r2SCAN+rVV10 gives tetragonal Y5AuTe4 (I4/m, No. 87) a shortest Y–Au distance of 2.83 Å and a shortest Y–Te distance of 3.07 Å.
DFT-r2SCAN gives orthorhombic gallium tantalate (Pbcn, no. 60) a computed bandgap of 3.55 eV. Experiment gives GaTaO4 (P2/c) a band gap of 4.61 eV (powder, diffuse reflectance).
DFT-r2SCAN predicts that Li2CaCdSb2 (Pmc21) has an electron density-of-states effective mass of 0.92 m_e, an effective conduction band density of states (300 K) of 2.2e+19 cm^-3, an energy separation between the two lowest conduction bands of 0.25 eV, a hole effective mass m$_{h}$* of 0.39 m_e, a hole DOS mass m$_{dh}$ of 1.4 m_e and a N$_{v}$ at 300 K of 4e+19 cm^-3.
r2SCAN+U predicts that triclinic V$_{6}$O$_{7}$F$_{5}$ (P1, no. 1) has a hole effective mass at 6 degrees from the crystallographic a direction of 4.3 m_e, a hole effective mass m$_{h}$* at 6° from [001] of 5.5 m_e and an effective mass of holes at 6° to the ac-plane normal of 8.9 m_e.
DFT-r2SCAN gives hexagonal Sc$_{2}$Co$_{3}$Ru (P6$_{3}$/mmc, no. 194) a local magnetic moment on Sc of -0.30 μ_B, a local magnetic moment on Co of 1.71 μ_B and a local magnetic moment on Ru of 0.49 μ_B.
r2SCAN+rVV10 predicts that monoclinic La$_{4}$RuSe$_{3}$ (P2/c, no. 13) has a V/N of 28.4 A^3/atom.
DFT-r2SCAN predicts that orthorhombic La$_{2}$Co$_{3}$ (Cmce, no. 64) has a reflectivity at 450 nm of 57 %, a reflectivity at 550 nm of 57 %, a reflectivity at 633 nm of 58 % and a reflectivity at 650 nm of 58 %.
DFT-r2SCAN gives monoclinic Ta$_{2}$NbMo$_{2}$ (C2/m, no. 12) a shortest Nb–Mo distance of 2.73 Å and a shortest Ta–Mo distance of 2.75 Å.
DFT-r2SCAN gives monoclinic Ni$_{4}$ZnSb (C2/m, no. 12) a C$_{46}$ of -16.3 GPa.
DFT-r2SCAN predicts that monoclinic NaRhF6 (C2/m, No. 12) has a computed direct band gap of 0.30 eV.
DFT-r2SCAN gives cubic TaCoNiZn (F-43m, no. 216) a μ$_{0M}$ of 0.45 T and a spin polarization ratio at the Fermi level of 65 %.
DFT-r2SCAN predicts that Sr2Au2In (P4/mbm) has a strontium 4d density of states at the Fermi energy per eV per strontium atom of 0.59, a gold 5d density of states at the Fermi energy per eV per gold atom of 0.056, an indium 5s density of states at the Fermi energy per eV per indium atom of 0.037 and an indium 5p density of states at the Fermi energy per eV per indium atom of 1.02.
DFT-r2SCAN predicts that Ti2Zn2Sn (Cmmm) has a V/N of 16.5 A^3/atom.
DFT-r2SCAN predicts that triclinic Zr$_{2}$CoNi (P-1, no. 2) has an avg. Bader vol. (Zr) of 14.5 Å³, an avg. Bader vol. (Co) of 18.2 Å³ and an avg. Bader vol. (Ni) of 17.8 Å³.
r2SCAN+rVV10 shifted to the HSE06 gap gives triclinic C$_{4}$H$_{6}$N$_{4}$O$_{7}$ (P-1, no. 2) a refractive index n at 23° from [100] (λ = 589 nm) of 1.60, a refractive index at 589 nm in a direction 30° from the b axis of 1.77 and a n(589 nm) at 41° from c of 1.86.
DFT-r2SCAN predicts that monoclinic Gd$_{3}$ONSe$_{2}$ (C2/m, no. 12) has a net magnetization of 0.00 μB/atom.
r2SCAN + spin-orbit coupling gives rhombohedral C$_{20}$H$_{24}$ (R-3, no. 148) a spin splitting of the valence band of 0.00 meV, a valence-band linear Rashba/Dresselhaus spin-splitting coefficient of 0.00 eV Å, a spin-splitting energy ΔE (CB) of 0.00 meV and a SOC-induced spin-splitting parameter α (conduction band) of 0.00 eV Å.
r2SCAN+U+rVV10 gives monoclinic Mn$_{3}$Ge$_{5}$Br$_{16}$ (Cm, no. 8) a mean net atomic charge of Mn from Bader analysis of 1.35 e, a mean net atomic charge of Ge from Bader analysis of 1.01 e and a mean net atomic charge of Br from Bader analysis of -0.57 e.
r2SCAN+U+rVV10 predicts that monoclinic RbPbMnCl$_{5}$ (C2/c, no. 15) has an avg. Bader vol. (Rb) of 29.3 Å³, an avg. Bader vol. (Pb) of 24.4 Å³, an avg. Bader vol. (Mn) of 14.4 Å³ and an avg. Bader vol. (Cl) of 36.2 Å³.
DFT-r2SCAN predicts that SmGa (Cmcm) has a real part of the relative permittivity at 633 nm of 3.0 and an imaginary part of the dielectric function at 633 nm of 14.
DFT-r2SCAN predicts that orthorhombic RbK2AgF4 (Cmcm, No. 63) has an occupation n_4p per Rb atom of 6.0, a barycentre of the filled part of the Rb 4p band referenced to the valence band edge E$_{v}$ of -9.01 eV, an occupation n_3p per K atom of 6.0, a barycentre of the filled part of the K 3p band referenced to the valence band edge E$_{v}$ of -11.25 eV, an occupation n_4d per Ag atom of 9.9 and a barycentre of the filled part of the Ag 4d band referenced to the valence band edge E$_{v}$ of -1.12 eV.
DFT-r2SCAN gives orthorhombic MgNi$_{12}$B$_{5}$ (Immm, no. 71) a g(E$_{F}$) of 0.43 per eV per atom.
DFT-r2SCAN predicts that orthorhombic GdNiGe$_{2}$ (Cmcm, no. 63) has a net magnetization of 0.00 μB/atom.
DFT-r2SCAN predicts that cubic ScNiCuIn (F-43m, no. 216) has a g(E$_{F}$) of 0.57 per eV per atom.